Computed values

DD-r2SCANH gives BaSr₂MgAs₂O (I4mm) a calculated minimum direct band gap of 2.019 eV.
DFT-r2SCAN predicts that CsUTiTe₅ (Pmma) (under biaxial strain of +2.4% in the (001) plane, other dimensions fixed) (remark: doubtful) has an E_strained − E_unstrained of 6.344 meV/atom.
As measured, MnO2 (P42/mnm) has an ordered moment of 2.34 μB (rutile, for Mn, neutron scattering). DFT (LDA) gives pyrolusite (manganese dioxide) a DOS within ~0.2 eV of EF of 0.375 states/eV per atom and a maximum spin magnetic moment on a single atom of 2.283 Bohr magnetons.
DFT-PBEsol predicts that MgBeZn₄S₆ (Cm) (-2% axial strain in the [100] direction) has a cell volume per atom of 18.7 Å3/atom.
DFT-r2SCAN predicts that SrCuBr₄ (I4/mcm) has a maximum spin magnetic moment on a single atom of 0.481 Bohr magnetons.
optB86b-vdW predicts that Na₂LiCu₃C₆ (R32) (remark: doubtful: it includes the strain energy of another functional's geometry) has a ΔEf of 0.34 eV per atom.
DFT-HSE06 predicts that ordered Hg₀.₄Mg₀.₆S₀.₈Se₀.₂ (I-4m2) has a calculated electronic band gap of 2.34 eV.
Experiment gives unstrained LaTaN2O (perovskite) an optical gap of 2.0 eV (powder, 298 K, diffuse reflectance onset). DFT-HSE06 gives LaTaN₂O (Fmmm) (ε_biax = +1.5% in the (100) plane) a calculated electronic band gap of 1.61 eV.
DFT-PBEsol predicts that MnCu₅Sb (P4/mmm) (remark: doubtful) has a MCA energy (positive for easy-axis anisotropy) of 0.013 meV/atom.
optB88-vdW gives PbFeC₂O₆ (R-3m) a maximum spin magnetic moment on a single atom of 3.546 Bohr magnetons.
DFT-PBEsol predicts that Pd2CuGe (Pmmn) has a ΔEf of -0.35 eV per atom.
SevenNet-l3i5 (machine-learned potential) gives Cs₃SbF₆ (R3) a single-crystal elastic constant C44 of 6.35 GPa, a Poisson's ratio νH in the Hill approximation of 0.359, a vL (polycrystal) of 2.683 km s⁻¹, a polycrystalline transverse sound velocity of 1.259 km s⁻¹ and a Debye temperature (elastic) of 144.9 K.
mBJ predicts that ordered CsAl₀.₅Ga₀.₅C₂O₆ (P-1) (-2% axial strain in the [100] direction) has a median energy of optical transitions of 15.42 eV.
DFT-PBEsol predicts that TiRu3 (I4/mmm) has a Debye temperature (elastic) of 431.5 K.
TM predicts that LaNiGe (P63/mmc) has a DOS within ~0.2 eV of EF of 1.015 states/eV per atom.
DFT-r2SCAN gives Sc₅SbBi₄ (Immm) a DOS within ~0.2 eV of EF of 0.155 states/eV per atom.
MACE-MPA-0 (machine-learned potential) predicts that BaNa₂SiS₃Se (P1) (remark: without LO-TO splitting) has a highest-frequency Γ mode without LO–TO splitting of 491 cm⁻¹.
MEAM (force field) predicts that VNi₅ (Cmmm) (+1.5% axial strain in the [001] direction) (remark: doubtful: it relaxed to a cell whose proportions differ from the given one's by over 8%) has a cell volume per atom of 11.7 Å3/atom.
RPA@PBEsol gives NiPtPdCu (F-43m) (remark: doubtful: it includes the strain energy of another functional's geometry) a ΔEf of -0.08 eV per atom.
SCAN gives NaAuH₂S₂ (Pm) (using the NaAgH₂S₂ cell parameters) a directional harmonic mean hole mass ⟨1/mh*⟩⁻¹ of 1.340 m_e.
r2SCAN+D4 gives C₁₀H₁₀Br₆IN₂P (C2/m) a cell volume per atom of 16.2 Å3/atom.
PET-OMat-S (machine-learned potential) predicts that Co₄CdIn₃ (P4/mmm) has a single-crystal elastic constant C44 of 76.67 GPa, a Poisson's ratio νH in the Hill approximation of 0.314, a vL (polycrystal) of 4.438 km s⁻¹, a polycrystalline transverse sound velocity of 2.311 km s⁻¹ and a Debye temperature (elastic) of 310.6 K.
DFT-HSE06 gives Mg₂HgO₃ (P2/m) (using the Mg₂CdO₃ cell parameters) a calculated minimum direct band gap of 1.228 eV.
revTPSS predicts that BaCaScNbO₆ (R3) (using the BaSrScNbO₆ cell parameters) has a calculated electronic band gap of 3.20 eV.
DFT-r2SCAN predicts that CsCr₅Se₈ (C2/m) (under an applied pressure of 0.5 GPa) has a cell volume per atom of 22.2 Å3/atom.
DFT-r2SCAN gives SnGe₅ (P2₁/m) (ε_biax = +0.5% in the (001) plane) a maximum first-shell bond length around tin of 2.635 Å and an εzz (z normal to the (001) plane) of -0.254 %.
DFT-HSE06 predicts that MgBe₃Se₄ (P-43m) (ε_biax = -1.5% in the (001) plane) has a crystal density of 4.034 g/cm^3, a mean nearest-neighbour (NN) spacing of 2.283 Å, a shortest Be–X distance (X in the first shell) of 2.256 Å, a maximum first-shell bond length around beryllium of 2.265 Å and an εzz (z normal to the (001) plane) of 1.413 %.
CHGNet 0.3.0+D3(BJ) (machine-learned potential) gives SbAlCl₆ (C2/m) (ε_biax = +0.5% in the (010) plane) an E_strained − E_unstrained of 0.069 meV/atom and a ⟨σ∥⟩ (tension positive) of 0.079 GPa.
DFT-PBEsol gives BaMgAuSi₂ (I-4m2) a lowest ω_opt(Γ) (< 0 if imaginary) of 73.77 cm⁻¹.
SCAN+rVV10 predicts that TiNbCu₄Al₂ (P4/mmm) (ε_biax = +2% in the (001) plane) (remark: doubtful) has a magnetic moment per atom of 0.13 Bohr magnetons per atom.
Experimentally, CO2 (alpha-CO2 (cubic), Pa-3) has a highest zone-centre phonon of 2344 cm⁻¹ (film, 65 K, infrared transmission spectroscopy). DFT (LDA) predicts that carbon dioxide-III (Cmce) (under an applied pressure of 2 GPa) (remark: without LO-TO splitting) has a highest-frequency Γ mode without LO–TO splitting of 2388 cm⁻¹.
DFT-HSE06 predicts that MgIn2HfO6 (R-3) (-1.5% uniaxial strain along [1-100], other dimensions held) has a mean nearest-neighbour (NN) spacing of 2.074 Å, a shortest O–X distance (X in the first shell) of 2.069 Å and a maximum first-shell bond length around oxygen of 2.373 Å.